DFT results

RhPd7Se (Amm2) was studied in PBE, where its energy of formation equals 0.0 eV per atom.
calcite lutetium borate (R-3c, no. 167) was studied in PBEsol, where its energy of formation equals -3.1 eV per atom.
Within PBE, RaThCl6 (Fdd2) is found to have an energy of formation of -2.3 eV per atom.
AsNaS2 (C2/c, no. 15) was studied in PBE, where its energy of formation equals -0.6 eV per atom.
BIr6Ti2 (Fm-3m, no. 225) was studied in PBE, where its energy of formation equals -0.7 eV per atom.
N2Ta2Y (R-3m, no. 166) was studied in r²SCAN, where its energy of formation equals -1.3 eV per atom.
In experiments on Sn (grey tin, Fd-3m), the formation enthalpy is -2.09 kJ/mol (298 K, relative to white tin). Within r²SCAN, tin (R-3m, no. 166) (non-spin-polarized) is found to have an energy of formation of 0.2 eV per atom.
CsPbSb (P63mc, no. 186) was studied in r2SCAN+rVV10, where its energy of formation equals -0.4 eV per atom.
Within r2SCAN+rVV10, Ca2Mn6N6Sr (R-3, no. 148) is found to have an energy of formation of -0.8 eV per atom.
CaCe2PbN (P4/mmm) was studied in r²SCAN, where its energy of formation equals -1.1 eV per atom.
Br3I9La4 (Pm, no. 6) was studied in r2SCAN+rVV10, where its energy of formation equals -1.9 eV per atom.
B2Ni3U (P6/mmm, no. 191) was studied in r²SCAN, where its energy of formation equals -0.3 eV per atom.
Experiment gives FeAsO4 (P21/c) a formation enthalpy of -899 kJ/mol (298.15 K, calorimetry). ferric arsenate (P-421m, no. 113) was studied in r2SCAN+U, where its energy of formation equals -1.5 eV per atom.
Experimentally, CuGa2O4 (Fd-3m) has a formation enthalpy of -1228 kJ/mol (298 K). CuGa2O4 (I41/amd) was studied in r2SCAN+rVV10, where its energy of formation equals -1.7 eV per atom.
Al2NiTh (Cmcm, no. 63) was studied in r²SCAN, where its energy of formation equals -0.6 eV per atom.
When In2Te3 (cubic, F-43m) is measured, the formation enthalpy is -191 kJ/mol, or -0.396 eV/atom. In2Te3 (Cc) was studied in HSEsol, where its energy of formation equals -0.4 eV per atom.
LiSrSeI (P63mc) was studied in PBE, where its energy of formation equals -1.6 eV per atom.
Within r²SCAN, BaHf2O6Sr (I-42m, no. 121) is found to have an energy of formation of -3.6 eV per atom.
O6TlU2 (Cmme, no. 67) was studied in r²SCAN, where its energy of formation equals -3.0 eV per atom.
Within PBE, FeGd3O6 (Cmc21, no. 36) is found to have an energy of formation of -2.9 eV per atom.
Within PBEsol, Hf3LaN5 (Cm, no. 8) is found to have an energy of formation of -1.6 eV per atom.
Br6Cs2ISc (Fm-3m, no. 225) (non-spin-polarized) was studied in r2SCAN+rVV10, where its energy of formation equals -1.4 eV per atom.
Cl4La3LuO4 (P4mm, no. 99) was studied in HSE06, where its energy of formation equals -3.3 eV per atom.
LaP3Si (P21, no. 4) was studied in r²SCAN, where its energy of formation equals -0.9 eV per atom.
Within PBEsol, K3Nb5O10 (Amm2, no. 38) is found to have an energy of formation of -2.5 eV per atom.
Experimentally, Sc2O3 (cubic, Ia-3) has a formation enthalpy of -1909 kJ/mol. Within PBE, scandia (C2/c, no. 15) (non-spin-polarized) is found to have an energy of formation of -3.4 eV per atom.
NaO9OsSr2Tc2 (P-3, no. 147) was studied in r²SCAN, where its energy of formation equals -2.1 eV per atom.
LuOsGe (P-62m) was studied in r²SCAN, where its energy of formation equals -0.6 eV per atom.
CrLiScSe3 (P6322, no. 182) was studied in r2SCAN+rVV10, where its energy of formation equals -1.4 eV per atom.
Within r²SCAN, Ba4Fe4O11 (Cm, no. 8) is found to have an energy of formation of -2.3 eV per atom.
Ca2Co3Fe2O10 (P1, no. 1) was studied in PBE+U, where its energy of formation equals -1.8 eV per atom.
Within r2SCAN+rVV10, LiO2 (R-3m) is found to have an energy of formation of -1.0 eV per atom.